DFT results

Q: What does DFT-r2SCAN give for Hg4ZnMgSe4Te2 (Cm)?
A: The calculated lowest direct bandgap is 0.267 eV.

Q: What does DFT-HSE06 give for Na4Au2PAs (Amm2)?
A: The calculated lowest direct bandgap is 0.800 eV.

Task: estimate the TPSS result for ZrN2O6F2 (P-3m1).
Answer: calculated lowest direct bandgap 2.746 eV

Q: What does MGGAC give for Ga2Al2NAs3 (Pmm2)?
A: The calculated lowest direct bandgap is 1.114 eV.

Task: estimate the r2SCAN+SOC result for Al3InAs2Sb2 (R3m) (+1.5% biaxial strain in the (0001) plane).
Answer: calculated lowest direct bandgap 0.590 eV

Q: What does r2SCAN0 give for Mg2AgInSe4 (I-42m) (at 2 GPa)?
A: The calculated lowest direct bandgap is 3.229 eV.

Q: What does DFT-HSE06 give for In3Ag2LiO6 (C2/m)?
A: The calculated lowest direct bandgap is 2.031 eV.

Task: estimate the DFT-r2SCAN result for SiGe (Cm) (at 3 GPa).
Answer: calculated lowest direct bandgap 1.196 eV

Experimentally, TaScBa2O6 (Fm-3m) has a band gap of 4.66 eV (powder, diffuse reflectance).
Task: estimate the DFT-PBEsol result for TaScBa2O6 (P4/mmm).
Answer: calculated lowest direct bandgap 2.880 eV

Task: estimate the HSEsol result for Al5AsSb4 (R3m) (at 3 GPa).
Answer: calculated lowest direct bandgap 1.256 eV

Q: What does r2SCAN+rVV10 give for PtCa2O4 (Pbam)?
A: The calculated lowest direct bandgap is 1.758 eV.

Task: estimate the optPBE-vdW result for In3Ru (P42/mnm) (+2% biaxial strain in the (110) plane).
Answer: calculated lowest direct bandgap 0.364 eV